DFT results

SnMoSe4 (P2/m)
functional: DFT-r2SCAN
remark: doubtful: it includes the strain energy of another functional's geometry
heat of formation: -0.4 eV/atom

In3GaSb3As (Amm2)
functional: DFT-PBE
heat of formation: -0.1 eV/atom

Pb3SnS2Se2, two-dimensional structure
functional: DFT-PBEsol
heat of formation: -0.4 eV/atom

InGaCuO4 (R3m)
functional: revPBE
remark: doubtful: it includes the strain energy of another functional's geometry
heat of formation: -1.2 eV/atom

Ga4TeSe3 (P-3m1), P-3m1 order with 17% unlike pairs
functional: r2SCAN+D4
remark: doubtful: it includes the strain energy of another functional's geometry
heat of formation: -0.6 eV/atom

TlZnScC2 (P-4m2)
functional: DFT-PBE
heat of formation: 0.7 eV/atom

cubic PbTiO3 (Pm-3m), started as Pmmm
functional: DFT-r2SCAN
heat of formation: -2.6 eV/atom
measured: PbTiO3 (P4mm): formation enthalpy -1191 kJ/mol, or -2.468 eV/atom (single crystal, 298 K, Knudsen effusion mass spectrometry with DSC heat capacities)

Cd5Zn3S7Se (P3m1)
functional: PET-OMat-S (machine-learned potential)
heat of formation: -0.7 eV/atom

SnSi3CGe3 (Pmm2)
functional: DFT-r2SCAN
heat of formation: 0.3 eV/atom

Ga5P2As2Sb (I-4m2)
functional: DFT-PBE
remark: doubtful: it includes the strain energy of another functional's geometry
heat of formation: -0.3 eV/atom

NiCo3Mn (R3m)
functional: PET-OMat-S (machine-learned potential)
heat of formation: 0.0 eV/atom

Al3Ga4As7 (R3m)
functional: DFT-PBEsol
heat of formation: -0.4 eV/atom

NaLaZr2O6 (Pmma), Pmma order with 33% unlike pairs
functional: DFT-r2SCAN
heat of formation: -3.5 eV/atom

CoTi (P4/nmm)
functional: DFT-PBEsol
heat of formation: -0.2 eV/atom
measured: CoTi (Pm-3m): formation enthalpy -82.6 kJ/mol (298 K, direct synthesis calorimetry)

NiLa2SiO6 (P4/mmm)
functional: optB88-vdW
remark: not the ground state; doubtful: it includes the strain energy of another functional's geometry
heat of formation: -3.1 eV/atom

Fe3Si (Pm-3n)
functional: DFT-PBEsol
heat of formation: -0.3 eV/atom
measured: Fe3Si (Fm-3m): formation enthalpy -93.8 kJ/mol, or -0.243 eV/atom (298 K)

PbHgO3 (Cmcm)
functional: DFT-PBEsol
heat of formation: -0.6 eV/atom

Pd3Co7 (P3m1)
functional: DFT-PBE
heat of formation: 0.1 eV/atom

GaAg6Sb (Pmm2)
functional: DFT-PBEsol
heat of formation: 0.0 eV/atom

Al2BiLuO6 (Fm-3m)
functional: DFT-r2SCAN
heat of formation: -2.7 eV/atom

ScGe2SbSe5 (P3m1)
functional: SCAN
remark: doubtful: it includes the strain energy of another functional's geometry
heat of formation: -0.7 eV/atom

MoWHf2Si8 (Cmm2)
functional: DFT (LDA)
remark: doubtful: it includes the strain energy of another functional's geometry
heat of formation: -0.4 eV/atom

Sn2Cu2CeLa (P-6m2)
functional: PET-OMat-S (machine-learned potential)
heat of formation: -0.5 eV/atom

TaNa3Se4 (I-43m)
functional: DFT-PBEsol
remark: doubtful: it includes the strain energy of another functional's geometry
heat of formation: -0.9 eV/atom

Cr4FeCdS8 (F-43m)
functional: DFT-PBE
remark: not the ground state; doubtful: it includes the strain energy of another functional's geometry
heat of formation: -0.6 eV/atom

TaTe4 (P4/mcc)
functional: DFT-PBE
heat of formation: -0.2 eV/atom

Chevrel-phase PbMo6S8
functional: DFT-PBEsol
heat of formation: -0.8 eV/atom

GaInAsSb (P222_1)
functional: PW91
remark: doubtful: it includes the strain energy of another functional's geometry
heat of formation: -0.2 eV/atom

Zn2Be (Amm2)
functional: PET-MAD-S 1.6 (machine-learned potential)
heat of formation: 0.1 eV/atom

GdK2RbS3 (P2_13)
functional: PBE+U
heat of formation: -1.6 eV/atom

SnSi3C2Ge2 (Pm)
functional: vdW-DF-cx
remark: doubtful: it includes the strain energy of another functional's geometry
heat of formation: 0.2 eV/atom

SnGa2CdSb4 (Cm)
functional: DFT-PBEsol
heat of formation: 0.0 eV/atom